{"compound": "LaCoNiGa5", "space_group": "Imm2, No. 44", "method": "HSE06", "volume [A^3/atom]": 16.9}
{"compound": "TlGeSbBr6", "space_group": "P312, No. 149", "method": "OFR2", "volume [A^3/atom]": 34.4}
{"compound": "Ca4LaY3Zn4", "space_group": "Cm, No. 8", "method": "PBEsol", "remark": "doubtful: it relaxed to a cell whose proportions differ from the given one's by over 8%", "volume [A^3/atom]": 27.4}
{"compound": "ordered In1.75Al0.25NP", "space_group": "P3m1, No. 156", "method": "r2SCAN", "volume [A^3/atom]": 19.6}
{"compound": "Nb4GaC2P", "space_group": "P-6m2", "method": "PET-MAD-S 1.6 (machine-learned potential)", "volume [A^3/atom]": 14.1}
{"compound": "Bi8Pd3Rh", "space_group": "C2/m, No. 12", "method": "PBEsol", "volume [A^3/atom]": 23.9}
{"compound": "AuO2F6", "space_group": "P-1", "method": "r²SCAN+D3(BJ)-ATM", "volume [A^3/atom]": 13.1, "observed": "volume = 13.27 Å³/atom (diffraction)"}
{"compound": "MoPb2", "space_group": "I4/mcm, No. 140", "method": "PBEsol", "volume [A^3/atom]": 22.2}
{"compound": "MgScTi2N", "space_group": "P4/mmm, No. 123", "method": "MS-PBEl", "volume [A^3/atom]": 16.0}
{"compound": "MgNi2As2", "space_group": "Fmmm", "method": "PBEsol", "volume [A^3/atom]": 15.3}
{"compound": "WZrSi2", "space_group": "P21/m", "method": "r²SCAN+SOC", "volume [A^3/atom]": 15.8}
{"compound": "BeZnS2", "space_group": "I-42d, No. 122", "method": "r2SCAN", "volume [A^3/atom]": 16.8}
{"compound": "ordered ZnSe0.5Te0.5", "space_group": "P-4m2, No. 115", "system": "under uniaxial strain of +1.5% in the [001] direction", "method": "LDA", "volume [A^3/atom]": 24.1}
{"compound": "Ga2Al2N3P", "space_group": "Cm, No. 8", "method": "HSE06", "volume [A^3/atom]": 13.0}
{"compound": "Al2BiSbTe4", "space_group": "P2/m, No. 10", "system": "pressure: 1 GPa", "method": "r2SCAN", "volume [A^3/atom]": 27.6}
{"compound": "TaNbWSi6", "space_group": "P2", "method": "HSE06", "volume [A^3/atom]": 14.0}
{"compound": "CsAgCdO2", "space_group": "C2/m, No. 12", "method": "MACE-MPA-0 (machine-learned potential)", "volume [A^3/atom]": 23.0}
{"compound": "ordered Cd0.2Hg0.6Zn0.2S", "space_group": "R3m, No. 160", "system": "pressure: 2 GPa", "method": "BEEF-vdW", "volume [A^3/atom]": 25.1}
{"compound": "YAgSeTe", "space_group": "R-3m", "method": "r2SCAN", "volume [A^3/atom]": 27.3}
{"compound": "ordered LiIn0.5Ga0.5Se2", "space_group": "I-4, No. 82", "system": "pressure: 4.5 GPa", "method": "optB88-vdW", "volume [A^3/atom]": 22.9}
{"compound": "MnCu4In", "space_group": "F-43m, No. 216", "system": "under uniaxial strain of +1% in the [110] direction", "method": "PET-OMat-S (machine-learned potential)", "volume [A^3/atom]": 14.2}
{"compound": "Nb2Ru2CN2", "space_group": "Imm2, No. 44", "method": "r2SCAN", "volume [A^3/atom]": 11.3}
{"compound": "MgSeO4", "space_group": "I-4, No. 82", "system": "-0.75% isotropic strain within the (001) plane", "method": "r2SCAN", "volume [A^3/atom]": 18.4}
{"compound": "Mo3Ir2Cu3", "space_group": "Amm2", "method": "PBEsol", "volume [A^3/atom]": 13.8}
{"compound": "Pt3Ag", "space_group": "P-6m2, No. 187", "method": "PBEsol", "volume [A^3/atom]": 15.4, "observed": "Pt3Ag (Pm-3m): volume = 14.83 Å³/atom (diffraction)"}
{"compound": "BaGa2Se2Te2", "space_group": "Cccm, No. 66", "method": "PET-OMAD-S (machine-learned potential)", "volume [A^3/atom]": 31.5}
{"compound": "Mo2Ru4RhAl", "space_group": "R-3m, No. 166", "method": "r²SCAN+SOC", "volume [A^3/atom]": 14.2}
{"compound": "ordered Hf0.5Ti0.5GeO4", "space_group": "I-4, No. 82", "method": "PBEsol", "volume [A^3/atom]": 9.8}
{"compound": "NbO", "space_group": "Pm-3m", "system": "at 10 GPa", "method": "r²SCAN+D3(BJ)", "volume [A^3/atom]": 12.0, "observed": "NbO (Pm-3m) at ambient pressure: volume = 12.44 Å³/atom (diffraction)"}
{"compound": "L12 Ni3Ge", "space_group": "Pm-3m", "method": "r2SCAN", "volume [A^3/atom]": 11.0}
{"compound": "Bi2Ga2AlSb5", "space_group": "R3m", "method": "PBEsol", "volume [A^3/atom]": 33.6}
{"compound": "rock-salt InTe", "system": "+1.2% isotropic strain within the (111) plane", "method": "MACE-MPA-0 (machine-learned potential)", "volume [A^3/atom]": 31.5, "observed": "unstrained InTe (Fm-3m): volume = 29.22 Å³/atom (diffraction)"}